Computed values

SrO₂ (Immm, orthorhombic), +1% uniaxial strain along [100]
functional: DFT-LDA
average volume per atom: 14.4 Å^3/atom
experiment: unstrained SrO2 (I4/mmm): volume 13.76 Å³/atom (diffraction)

Ag2In2Se3S (Pm)
functional: r2SCAN meta-GGA
average volume per atom: 27.5 Å^3/atom

Ca4Pd4ZnHg (C2/m)
functional: GGA-PBEsol
average volume per atom: 21.3 Å^3/atom

RaIn₂Br₆ (R3, rhombohedral)
functional: r²SCAN+D3(BJ)-ATM+SOC
average volume per atom: 40.3 Å^3/atom

Ba2InPO6 (Fm-3m)
functional: PET-OMat-S (machine-learned potential)
average volume per atom: 12.9 Å^3/atom

ordered InSe₀.₇₅S₀.₂₅ (Cm, monoclinic)
functional: HSE06+D3(BJ)
average volume per atom: 27.4 Å^3/atom

TiMo7 (Cmmm)
functional: EAM (force field)
average volume per atom: 15.8 Å^3/atom

CaCdAsH (P6₃mc, hexagonal)
functional: r2SCAN meta-GGA
average volume per atom: 20.2 Å^3/atom

VNi₆Cd (P4/mmm, tetragonal)
functional: PET-OMat-S (machine-learned potential)
average volume per atom: 12.0 Å^3/atom

MgP₂O₆ (C2/m, monoclinic)
functional: optB88-vdW
average volume per atom: 11.2 Å^3/atom

PdAuCuSn₂ (P3m1, trigonal)
functional: r²SCAN+SOC
average volume per atom: 18.8 Å^3/atom

Mg₃ZnO (Pm-3m, cubic)
functional: GGA-PBEsol
average volume per atom: 15.1 Å^3/atom

LaIrSb₂ (P4/nmm, tetragonal)
functional: GGA-PBEsol
average volume per atom: 24.1 Å^3/atom

CaCo₂Si₂ (I4/mmm, tetragonal)
functional: GGA-PBEsol
average volume per atom: 14.5 Å^3/atom

NbWRu₆Si₄ (I4/mmm, tetragonal), at 4 GPa
functional: PET-OMat-S (machine-learned potential)
average volume per atom: 13.3 Å^3/atom

Rb₂ZrClI₂Br₃ (Fmm2, orthorhombic)
functional: DFT-LDA
average volume per atom: 32.9 Å^3/atom

Sr₃AlO (Pm-3m, cubic)
functional: HSE06 hybrid DFT
average volume per atom: 27.7 Å^3/atom

Zr₂VRe (R-3m, rhombohedral)
functional: r2SCAN meta-GGA
average volume per atom: 18.5 Å^3/atom

chalcopyrite-type ZnSnSb₂
functional: DFT-LDA
average volume per atom: 30.1 Å^3/atom

Pd3In (Pm-3m), +0.8% uniaxial strain along [110]
functional: r2SCAN meta-GGA
average volume per atom: 16.0 Å^3/atom

NaCaCdSb (F-43m, cubic)
functional: r2SCAN meta-GGA
average volume per atom: 27.3 Å^3/atom

Ru₂NiAl₃ (P-3m1, trigonal)
functional: SevenNet-0 (machine-learned potential)
average volume per atom: 13.2 Å^3/atom

La₄Al₃GaO₁₂ (P-1, triclinic)
functional: GGA-PBEsol
average volume per atom: 11.0 Å^3/atom

Na₂PtSe₂ (Cmc2₁, orthorhombic)
functional: r2SCAN meta-GGA
average volume per atom: 22.5 Å^3/atom